First-principles data

Ti3Te, (111) film, about 7 Å thick, with Sn for the outermost Ti by DFT-HSE06 => theoretical band gap 0.00 eV
tantalum niobium germanide TaNb2Ge6 (C222, #21) by DFT-HSE06 => theoretical band gap 0.00 eV
magnesium cadmium sulfide MgCdS2 (R3m, #160), (11-20) surface plane, 6.1 Å thick film by TASK => theoretical band gap 3.85 eV
SrMnGe (P4/nmm), (100) surface, 7.9 Å film by PBEsol+DMFT => theoretical band gap 0.00 eV
Sr3Au2Sn (P4/mmm) by HSE12 => theoretical band gap 0.00 eV
Ti2NbNi3Cu3Al3 (Imm2) by DFT-HSE06 => theoretical band gap 0.00 eV
vacancy-ordered double perovskite Cs2TeBr6 (Fm-3m), (111) surface, 6.3 Å film by DFT-HSE06 => theoretical band gap 3.05 eV [expt.: bulk Cs2TeBr6 (Fm-3m): optical gap 2.2 eV (optical)]
Ti-Ni-Al compound Ti2NiAl3 (P63/mmc, #194), (10-10) surface plane, 4.4 Å thick film by r²SCAN+SOC => theoretical band gap 0.00 eV